formula & symmetry & system & functional & remark & highest-frequency Γ mode without LO–TO splitting [cm-1] & measured \\
\hline
hcp rhenium & P6$_3$/mmc & uniaxial strain ε = +0.8% along [1$\bar{1}$00] & PBE & without LO-TO splitting & 114 & - \\
MnFe3 & P2/m & - & MACE-MPA-0 (machine-learned potential) & without LO-TO splitting & 227 & - \\
ordered Mg$_{0.5}$Zn$_{0.5}$Se & P6$_3$mc & - & PET-OMat-S+D3(BJ) (machine-learned potential) & without LO-TO splitting & 334 & - \\
B$_2$NP & P3m1 & +1% uniaxial deformation along [1$\bar{1}$00], cell otherwise fixed & PBEsol & without LO-TO splitting & 970 & - \\
TaTiCo6 & P4/mmm & - & PET-OMat-S (machine-learned potential) & without LO-TO splitting & 273 & - \\
LaCuOS (lanthanum copper oxysulfide) & P4/nmm & (110) in-plane biaxial strain of +1.5%, no out-of-plane cell relaxation & PBE & without LO-TO splitting & 442 & - \\
Al6NAs5 & P3m1 & - & PET-OMat-S (machine-learned potential) & without LO-TO splitting & 682 & - \\
PbTiBa$_2$O$_6$ & P4/mmm & - & SevenNet-0 (machine-learned potential) & without LO-TO splitting & 618 & - \\
ordered SnGe$_{0.5}$Si$_{1.5}$N$_4$ & Pm & - & SevenNet-l3i5 (machine-learned potential) & without LO-TO splitting & 955 & - \\
Sn$_3$CdO$_4$ & Pm$\bar{3}$m & - & revPBE & without LO-TO splitting & 168 & - \\
ZnFeCo4S8 & F-43m & - & PET-OMat-S (machine-learned potential) & without LO-TO splitting & 391 & - \\
CdPbSSe & R3m & - & PBEsol & without LO-TO splitting & 203 & - \\
MgS (magnesium sulfide) & P6$_3$mc & (0001) biaxial strain, ε = -2% & PBEsol & without LO-TO splitting & 428 & unstrained MgS (Fm-3m): highest zone-centre phonon 240 cm⁻¹ (infrared spectroscopy) \\
GaIn$_2$As$_3$ & Imm2 & - & PBEsol & without LO-TO splitting & 248 & - \\
ordered Si$_{0.5}$Ge$_{0.25}$Sn$_{0.25}$ & P$\bar{4}$m2 & (001) in-plane biaxial strain of +2.4%, no out-of-plane cell relaxation & GFN1-xTB (tight binding) & without LO-TO splitting & 331 & - \\
ordered Cu$_2$Cd$_{0.5}$Mg$_{0.5}$SnS$_4$ & P$\bar{4}$2m & - & PET-OMat-S (machine-learned potential) & without LO-TO splitting & 353 & - \\
zinc-blende gallium arsenide & F$\bar{4}$3m & uniaxial strain ε = -0.8% along [110] & SevenNet-0 (machine-learned potential) & without LO-TO splitting & 218 & unstrained GaAs (F-43m): highest zone-centre phonon 269 cm⁻¹ (far-infrared ellipsometry) \\
Ti$_2$CSi & R$\bar{3}$m & - & PET-MAD-S 1.6 (machine-learned potential) & without LO-TO splitting & 621 & - \\
Hf$_3$Si$_3$N$_8$ & P$\bar{6}$ & - & MACE-MPA-0 (machine-learned potential) & without LO-TO splitting & 788 & - \\
ordered Sn$_{0.3}$Ge$_{0.4}$Si$_{0.3}$ & R3m & - & PET-OMat-S (machine-learned potential) & without LO-TO splitting & 361 & - \\
WSiC$_2$ & P3m1 & - & PET-OMat-S (machine-learned potential) & without LO-TO splitting & 833 & - \\
NbZr$_2$VSi$_4$ & Pmmm & - & PET-MAD-S 1.6 (machine-learned potential) & without LO-TO splitting & 373 & - \\
Al$_2$NP & R3m & +1.6% uniaxial deformation along [1$\bar{1}$00], cell otherwise fixed & r2SCAN+D3(BJ)-ATM & without LO-TO splitting & 658 & - \\
Cu$_3$Ni & Pm$\bar{3}$m & - & LDA & without LO-TO splitting & 294 & - \\